Computed values

According to r2SCAN, the (010) face of PdScP (Pnma, No. 62) (film thickness 7.6 Å) has a calculated band gap Eg of 0.41 eV.
According to PBEsol, a neutral Zr interstitial (Zr(i)) in Ti2ZrO6 (C2, No. 5) (36-site supercell, all Δμ = 0 relative to the elemental phases) has an E_f of 0.94 eV.
According to HSE06, I substituting for Se (next to 1 As and 1 Se) in As2Se5 (Fdd2) (1 in 20) (remark: doubtful: a missing or small moment may come from starting with too little spin, or none) has a calculated largest spacing between adjacent energy levels near the Fermi level of 1.173 eV, a calculated electronic gap between occupied and empty levels of 0.000 eV, a total spin moment per cell of 0.000 μ_B and a maximum site-projected spin moment of 0.000 μ_B.
At the r2SCAN level, a neutral Al vacancy (V(Al)) (site 2 of 5) in Al5Ga3As7Sb (Cm, No. 8) (32-site supercell, all Δμ = 0 relative to the elemental phases) shows an E_f of 3.70 eV.
At the LDA level, a Zn substitutional on Al (Zn(Al)) (site 1 of 3) in Al9Mg5 (R-3m, No. 166) (site fraction 1/36) (remark: doubtful: it includes the strain energy of another functional's geometry) shows an energy of substitution of -0.18 eV.
At the MS0 level, the (110) face of PtMoVTi (F-43m, No. 216) (film thickness 4.3 Å) shows a vacuum work function of 4.45 eV.
According to r2SCAN, CoRu3Y2 (R-3m, No. 166) has a unit cell dimension a of 5.273 Å and a c lattice constant of 12.83 Å.
In experiments on RuLaBa2O6 (P-1), the ordered moment is 1.96 μB (powder, for Ru, neutron diffraction). At the r2SCAN level, RuLaBa2O6 (R-3, No. 148) (remark: not the ground state) shows a maximum site-projected spin moment of 1.820 μ_B.
At the PBEsol level, TaIr2Cu (P4/mmm) shows a near-Fermi-level density of states (DOS, window half-width ≈ 0.4 eV) of 0.295 states/eV per atom.
At the r2SCAN level, TiCuAg3Al (Amm2) shows a volume of 15.6 Å3/atom.
According to PBEsol, the (010) face of VZrHfN3 (Imm2, No. 44) (film thickness 4.4 Å) has a near-Fermi-level density of states (DOS, window half-width ≈ 0.2 eV) of 0.524 states/eV per atom, a spin polarization near EF of 10.90 % and a maximum site-projected spin moment of 0.853 μ_B.
According to optB86b-vdW, the (100) surface of La2SnO5 (Pbam) (9.8 Å film) (remark: doubtful: it includes the strain energy of another functional's geometry) has a γ_surf of 1.03 J/m2.
At the HSE06+D3(BJ) level, a Ti substitutional on Po (Ti(Po)) in PoI4 (C2/c, No. 15) (site fraction 1/8) shows a calculated largest spacing between adjacent energy levels near the Fermi level of 2.262 eV and a calculated electronic gap between occupied and empty levels of 2.262 eV.
At the HSE06 level, the (100) face of AgLaOSe (P4/nmm, No. 129) (film thickness 10.2 Å) shows a calculated band gap Eg of 1.62 eV.
At the PBEsol level, the (110) face of GaCuOS (P2_1/c, No. 14) (film thickness 8.9 Å) shows a calculated smallest valence-to-conduction band gap at the same k-point of 1.216 eV.
At the HSE06 level, Te substituting for B (site 2 of 3) in hP12-WB2 (P63/mmc) (1 in 32) shows an energy of substitution of 10.87 eV.